First-principles data

Experimentally, the (10-10) surface of ZnO (P63mc) has an ionisation energy of 7.82 eV ((10-10) face). With PBE+D3(BJ)+U, we obtain for a (10-10)-oriented surface of zinc oxide (film thickness 5.6 Å) a valence band maximum below the vacuum level of 6.24 eV.
When AlAs (F-43m) is measured, the ionisation energy is 6 eV. Calculations on a (110)-oriented surface of aluminum arsenide (film thickness 22.3 Å) with revTPSS yield a valence band maximum below the vacuum level of 5.42 eV.
Calculations on a neutral Bi-on-Ge antisite in GeBiSbS4 (R3m) (28-atom cell, from the pure elements) with DFT (LDA) (remark: doubtful: it includes the strain energy of another functional's geometry) yield an energy of formation of -0.28 eV.
With rev-vdW-DF2, we obtain for a neutral W-on-S antisite (site 5 of 6) in TaWMoS6 (Cm) (27-atom cell, from the pure elements) an energy of formation of 4.96 eV.
Calculations on BaNiS2 (P4/nmm) with rSCAN yield a computed bandgap energy of 0.00 eV.
Calculations on a (110)-oriented surface of intermetallic CoPtAl2 (P4/mmm) (film thickness 8.5 Å) with DFT-r2SCAN (remark: doubtful: it includes the strain energy of another functional's geometry) yield a surface energy γ of 1.67 J m-2.
Calculations on a (11-20) surface slab of intermetallic CoPd (ca. 8 Å thick, outermost palladium exchanged for platinum) with AM05 yield a net spin moment of 1.15 μ_B/atom.
With DFT-PBE, we obtain for a (010)-oriented surface of zirconium titanium iron hydride (ZrTiFe2H2) (Amm2) (film thickness 6.0 Å) a distance between the top and bottom atomic planes of the slab of 4.911 Å and a minimum nearest-neighbour distance of 1.605 Å.
Calculations on a (100)-oriented surface of SnSi2Ge3 (I-4m2) (H-terminated 8.1 Å slab) with DFT-PBEsol yield a valence band maximum below the vacuum level of 4.35 eV.
With DFT-r2SCAN, we obtain for Na6ZnSe2S2 (Cmc21) a volume of 22.6 Å3/atom.
Calculations on substitutional O on the N site (O_N) (site 4 of 4) in gallium aluminum nitride (Ga5AlN6) (R3) (doped with 16.7% oxygen) with WC (remark: doubtful) yield a net spin magnetisation per cell of 0.167 Bohr magnetons and a largest single-site spin moment (m_max) of 0.013 Bohr magnetons.
With DFT-r2SCAN, we obtain for a (111)-oriented surface of lithium oxide (Fm-3m) (film thickness 5.3 Å) a valence band maximum below the vacuum level of 4.08 eV.
Calculations on substitutional Al on the In site (Al_In) (site 2 of 3) in indium gallium phosphide (In3Ga4P7) (P1) (1/6 substitution) with DFT-PBEsol yield an a of 3.950 Å, a unit-cell parameter b of 6.841 Å, a length of lattice vector c of 11.89 Å, a ⟨d⟩ from the doped site to its 4 NNs of 2.375 Å and a lattice volume change on a per-atom basis of -1.641 %.
With DFT-r2SCAN, we obtain for a neutral S-site vacancy (V_S) in a sheet of Ga4Se3S (32-atom simulation cell) (remark: doubtful) a valence band maximum below the vacuum level of 5.76 eV.
With DFT-PBE, we obtain for Si substituting for Sb in GeSb2Te4 (R-3m) (1 in 8) a N(E) within ~0.4 eV of EF of 0.402 states/eV per atom.
Calculations on Al5Ga3B2As10 (R3m) with DFT-PBE (remark: doubtful: the k-mesh, or the interpolation on it, may be too coarse) yield an a of 3.996 Å and a length of lattice vector c of 95.42 Å.
With DFT-PBEsol, we obtain for a neutral Si-site vacancy (V_Si) (site 4 of 6) in hafnium zirconium titanium silicide (HfZrTi2Si8) (Amm2) (36-atom host supercell, chemical potentials taken from the elemental phases) an energy of formation of 1.70 eV.
With rev-vdW-DF2, we obtain for CdSnI3Br (Cm) an average electron effective mass of 0.63 m_0.
With DFT-PBEsol, we obtain for niobium vanadium oxide (NbVO4) (I41md) a stiffness matrix element C13 of 157.0 GPa, a stiffness matrix element C33 of 379.1 GPa, a stiffness matrix element C44 of 108.1 GPa, a largest single-site spin moment (m_max) of 1.285 Bohr magnetons, a Hill-averaged Poisson ratio of 0.302 and a polycrystalline P-wave velocity of 8.289 km s⁻¹.
With DFT-PBEsol, we obtain for tin silicide (Sn3Si) (P-4m2) a maximum zone-centre vibrational frequency of the computational cell of 307.2 cm⁻¹ and a ΔH_mix from the Fd-3m end members Si and Sn of 124.3 meV/atom.
With DFT-HSE06, we obtain for a (101)-oriented surface of γ-stannous fluoride (P41212) (film thickness 8.6 Å) a valence band maximum below the vacuum level of 6.47 eV.
Calculations on a (110)-oriented surface of potassium hydride (Fm-3m) (film thickness 7.9 Å) with DFT-PBEsol yield a computed direct band gap of 2.928 eV.
Calculations on a (010)-oriented surface of Nb2AsP (Cm) (film thickness 6.8 Å) with DFT-PBE yield an average nearest-neighbor distance of 2.489 Å, a distance between the top and bottom atomic planes of the slab of 5.565 Å and a minimum nearest-neighbour distance of 2.408 Å.
Calculations on SnSSe (Pm) with r2SCAN+D3(BJ) yield an orientationally averaged effective hole mass (harmonic average) of 0.531 m_0.